Calculated properties

rhombohedral ordered Ga0.2Al0.8P0.4As0.6 (space group R3m) was studied in DFT (r2SCAN), where its hole mass (harmonic mean over directions) equals 0.267 m_e.
trigonal Hf2SnS4Se2 (space group P3m1) was studied in SevenNet-l3i5+D3(BJ) (machine-learned potential) (remark: without LO-TO splitting), where its highest zone-center phonon equals 327 cm-1.
When Al2Si4O11 (P-1) is measured, the volume is 13.02 Å³/atom (diffraction). Within rev-vdW-DF2, dehydroxylated pyrophyllite (Al2Si4O11) (space group P-1) is found to have a volume of 13 Å³/atom.
Within HISS, orthorhombic C14H8Se2 (space group Pbca) is found to have an electron effective mass of 2.47 m_e.